Calculated properties

rev-vdW-DF2 gives hexagonal Ga2SbCl [P-6m2] (at 1 GPa) a volume of 26.7 Å³ per atom.
SCAN predicts that TiGa2 [P6/mmm] has a volume of 15.3 Å³ per atom.
DFT (PBE) gives trigonal TiWCN [P3m1] a theoretical band gap of 0.00 eV.
DFT (PBEsol) gives ZrTlAlAs2 [P-4m2] (on the lattice of TiTlAlAs2) a mean distance to the nearest neighbour of 2.711 Å and a mean distance from the Zr site to its 8 nearest neighbours of 2.717 Å.
DFT (PBEsol) gives 211 MAX phase Zr2AlC (-3% biaxial strain in the (0001) plane) a density of states within about 0.2 eV of the Fermi level of 0.418 states/eV per atom, an energy relative to the unstrained cell of 30.40 meV/atom and a mean in-plane stress, positive in tension of -9.669 GPa.
DFT (PBE) gives orthorhombic CoAuAg2 [Pmm2] a net magnetic moment of 0.46 μB per atom.
optB88-vdW gives cubic HfSe2 [Pa-3] a volume of 23.9 Å³ per atom.
HSE06@PBE gives a 2D slab of AsI3 (+2% biaxial strain in its plane) a theoretical band gap of 2.92 eV.
DFT (PBE) predicts that hexagonal W6ZnSiSe6 [P-6] (at 9 GPa) has a volume of 17.0 Å³ per atom.
DFT (PBE) predicts that orthorhombic FeCoPtNi [Pmmm] (-2% biaxial strain in the (001) plane) has a net magnetic moment of 1.39 μB per atom. In the lab, unstrained FeCoPtNi (alloy, Fm-3m) shows a saturation moment per atom of 1.452 μB (50 K, isothermal magnetization).
DFT-LDA predicts that a 2D slab of SnSb2Te4 has a theoretical band gap of 0.57 eV.
DFT (r2SCAN) predicts that BiVS4 [P-6m2] has a net magnetic moment of 0.16 μB per atom.
PBE+D3(BJ) predicts that trigonal Te (+3% biaxial strain in the (0001) plane, other dimensions held) has a lowest optical phonon at the zone centre (negative if imaginary) of 79.08 cm⁻¹.
DFT-LDA predicts that orthorhombic Ni3Cu3In2 [Pmm2] has a theoretical band gap of 0.00 eV.
PBE+U gives orthorhombic RbCrTa2O7 [Pmc21] a largest spin moment on one atom of 3.010 μB.
DFT (PBEsol) predicts that tetragonal YSc2InN4 [I-4m2] (-1% uniaxial strain along [110]) has a volume of 12.3 Å³ per atom.
MACE-MPA-0 (machine-learned potential) gives B2 ScAl [Pm-3m] a shear modulus (Hill average) of 54.35 GPa, a Young's modulus (Hill average) of 134.4 GPa, an elastic constant C11 of 122.4 GPa, an elastic constant C12 of 66.51 GPa, an elastic constant C44 of 84.65 GPa and a Poisson's ratio (Hill average) of 0.237.
DFT (PBEsol) gives tetragonal In5AlP6 [P-4m2] (at 1.5 GPa) (remark: doubtful) a static dielectric constant of 13.3.
PBE+D3(BJ) gives orthorhombic AuAsH4 [Cmmm] (at 4.5 GPa) a lattice constant a of 6.275 Å, a lattice constant b of 6.273 Å, a lattice constant c of 2.890 Å, a density of 8.054 g/cm³, a mean distance to the nearest neighbour of 1.840 Å and a mean distance from the As site to its 6 nearest neighbours of 1.885 Å.
AM05 gives NaCl-type TlBr (on the lattice of TlCl) a theoretical band gap of 1.73 eV. Experimentally, unstrained TlBr (cubic, Pm-3m) has a band gap of 2.68 eV (298 K).
CHGNet 0.3.0 (machine-learned potential) gives monoclinic Ta2TiC3 [C2/m] a volume of 11.0 Å³ per atom.
B3LYP+D3(BJ) predicts that rhombohedral Mg2SnGeO6 [R3] has a theoretical smallest direct gap of 5.074 eV.
rev-vdW-DF2 gives B3PAs2 [Imm2] (+2.4% biaxial strain in the (100) plane, other dimensions held) a lowest optical phonon at the zone centre (negative if imaginary) of 179.6 cm⁻¹.
EAM (force field) gives tetragonal Ni [I4/mmm] a volume of 10.9 Å³ per atom. As measured, Ni (Fm-3m) has a volume of 10.94 Å³/atom (293 K, diffraction).
WC gives cubic SrSnO3 [Pm-3m] (remark: doubtful: it includes the strain energy of another functional's geometry) a formation energy of -2.22 eV per atom.
PET-OMat-S (machine-learned potential) predicts that rhombohedral NiCuAl2 [R3m] has a volume of 13.4 Å³ per atom.
DFT-LDA gives paraelectric LiNbO3 a theoretical band gap of 2.43 eV. Experimentally, LiNbO3 (R3c) has an optical gap of 3.8 eV (optical absorption).
DFT-LDA predicts that tetragonal RbNaPb2Cl6 [P4/mmm] (at 1.5 GPa) has a change in volume of -4.643 %.
DFT-LDA gives tetragonal In2AlP2Sb [I-4m2] (+0.75% biaxial strain in the (001) plane) a volume of 26.1 Å³ per atom.
DFT (PBE) predicts that ZrCo3B4 [P63/m] has a largest spin moment on one atom of 0.000 μB.
hybrid DFT (HSE06) predicts that VMoO5 [P4/n] (+2.4% biaxial strain in the (001) plane) has a largest spin moment on one atom of 1.006 μB. In experiments on unstrained VMoO5 (P4/n), the ordered moment is 0.41 μB (for V, 2 K, neutron powder diffraction).
DFT (PBE) predicts that tetragonal MnFeNi2 [P4/mmm] has a density of states within about 0.2 eV of the Fermi level of 1.229 states/eV per atom, a mean Fermi velocity of 2.655 10⁵ m/s and a largest spin moment on one atom of 2.761 μB.